Computed values

Ta3PdAg [I4mm]; r²SCAN; reflectance (450 nm): 52 %; reflectance (550 nm): 56 %; reflectance (633 nm): 55 %; reflectance (650 nm): 56 %
rhombohedral Bi2BeCs4 [R-3m, No. 166]; r2SCAN+rVV10; energy above hull: 45 meV/atom; cohesive energy: 2.16 eV/atom; density: 4.44 g/cm³; formation energy with spin-orbit coupling: -0.424 eV/atom
orthorhombic Ni2FeTi3 [Cmmm, No. 65]; r²SCAN; energy of formation: -0.3 eV/atom
alpha-cristobalite gallium(III) phosphate; GW (G0W0 from r2SCAN); computed band gap: 8.4 eV; vs observed: GaPO4 (P3121): band gap = 7.1 eV
tetragonal Pd4Ca [I4/m, No. 87]; r²SCAN; reflectance (450 nm): 52 %; reflectance (550 nm): 54 %; reflectance (633 nm): 55 %; reflectance (650 nm): 56 %
LaScNi2 [R-3m]; r²SCAN; interband ε2 (3 eV): 11; interband ε2 (5 eV): 6.5
Pd3Cu2Ga [Cmmm]; r²SCAN; field gradient Vzz (Ga): -2.25 ×10²¹ V/m²; field gradient's asymmetry (Ga): 0.58; quadrupole coupling size (Ga): 9.30 MHz; highest NQR line (Ga): 4.90 MHz
orthorhombic Zn2SrAsN [Cmcm, No. 63]; r²SCAN; energy above hull: 48 meV/atom; cohesive energy: 3.05 eV/atom; density: 5.82 g/cm³
tetragonal Ga2InTi9 [P4/mmm, No. 123]; r²SCAN; states at the Fermi level: 0.84 per eV per atom
rhombohedral Ga2LiRbCl8 [R-3, No. 148]; r2SCAN+rVV10; band centre from the valence band top (filled shells, Cl 3p): -1.23 eV
Nb2Ga5 [P4/mbm]; r²SCAN; mean Bader basin volume (Nb): 15.3 Å³; mean Bader basin volume (Ga): 17.7 Å³
orthorhombic In3Zr2Sc3 [Immm, No. 71]; r²SCAN; nearest neighbours (Zr–In): 3.09 Å; nearest neighbours (Sc–In): 3.10 Å
KMnF6 [P-1]; HSE06; sizes of the largest moments within atomic spheres (Mn): 1.80 μB
orthorhombic Cu3Sm2As3 [Pnma, No. 62]; r²SCAN; states at the Fermi level per eV per atom of its element (Sm 5d): 0.092; states at the Fermi level per eV per atom of its element (Cu 3d): 0.023; states at the Fermi level per eV per atom of its element (As 4s): 0.003; states at the Fermi level per eV per atom of its element (As 4p): 0.051
orthorhombic Bi2Pd8Se [Immm, No. 71]; r²SCAN; states at Fermi level with spin-orbit coupling: 0.54 per eV per atom
Ta2NbFe3 [P4/mmm]; r²SCAN; shear modulus: 75.5 GPa; Young's modulus: 201 GPa; Poisson ratio: 0.33; density: 11.9 g/cm³; hydrostatic bulk modulus: 198 GPa; universal anisotropy index: 0.04
InSb2Se4Br [C2/m]; r2SCAN+rVV10; mean Bader basin volume (In): 16.6 Å³; mean Bader basin volume (Sb): 24.4 Å³; mean Bader basin volume (Se): 29.6 Å³; mean Bader basin volume (Br): 36.8 Å³
orthorhombic IrNdGe [Pnma, No. 62]; r²SCAN; mean interband ε2 from 800 to 2500 nm: 41
Na4Pt3 [P6/mmm]; r²SCAN; wavelength (dip in reflectance): 440 nm; reflectance (dip in reflectance): 43 %
orthorhombic Al2TaZr [Pnma, No. 62]; r²SCAN; interband ε2 (3 eV): 17; interband ε2 (5 eV): 11
rhombohedral Sn3InI8 [R-3m, No. 166]; r2SCAN+rVV10; states at the Fermi level: 0.11 per eV per atom
V2Pd13 [P-1]; r²SCAN; volume: 15 Å³/atom
Ir4Pt [Immm], 193Ir Mössbauer spectrum; r²SCAN; mean isomer shift against Ir metal: -0.12 mm/s
orthorhombic NiAg2Cl6 [Pnnm, No. 58]; HSE06; computed least direct gap: 0.73 eV